Calculated properties

Compound, Symmetry, expt., Functional, Remark, V/N [Å³ per atom]
Ta2NbVN4, Amm2, -, DFT-PBE, -, 10.4
SrPbNiWO6, F-43m, -, DFT-PBEsol, -, 12.2
YScIn2Al2N6, C2, -, PET-OMAD-S (machine-learned potential), -, 11.3
LaBC, I4mm, -, DFT (r2SCAN), -, 19.0
ordered Ge0.25Si0.75, Fmm2, -, DFT (LDA), -, 21.2
Ba4BiP, Cmcm, -, MACE-MPA-0 (machine-learned potential), -, 40.8
NiRu3Si8, Pm-3m, -, DFT-PBE, -, 14.7
RuCo2, P-3m1, -, DFT-PBE, -, 12.0
hexagonal ZnTe, P63mc, volume = 27.59 Å³/atom (diffraction), Stillinger-Weber (force field), -, 28.4
HfTi2Ta3N6, Pmm2, -, PET-OMAD-S (machine-learned potential), -, 10.3
NbV, Pm-3m, -, DFT-PBEsol, -, 15.3
ordered Zr0.5Ti0.5O2, P2/c, -, DFT-PBE, -, 13.1
ordered Cd0.5Mg0.5Te, P3m1, -, SevenNet-l3i5 (machine-learned potential), -, 35.5
fluorite-type MgF2, Fm-3m, MgF2 (P42/mnm): volume = 10.87 Å³/atom (diffraction), MACE-MPA-0 (machine-learned potential), -, 10.2
ordered KI0.75Cl0.25, Im-3m, -, DFT-PBEsol, -, 35.3
GaAlNP, P2221, -, DFT (LDA), -, 14.8
KNa2SbS4, I-42m, -, SevenNet-l3i5 (machine-learned potential), -, 26.0
PbZrS3, Pnma, volume = 23.63 Å³/atom (diffraction), PET-MAD-S 1.6 (machine-learned potential), -, 24.7
ordered Hf0.25Ti0.75N, C2/m, -, DFT-PBE, -, 10.2
Rb2CdI2Cl2, I4/mmm, -, MS2, -, 36.8
Bi2Te2Se, R3m, -, DFT (LDA), -, 30.5
L12 Fe3Pt, Pm-3m, volume = 14.49 Å³/atom (diffraction), DFT-PBEsol, -, 12.6
orthorhombic CaMnO3, -, -, SevenNet-0 (machine-learned potential), not the ground state, 10.9
GaSBr, Pmmn, -, DFT (LDA), -, 21.6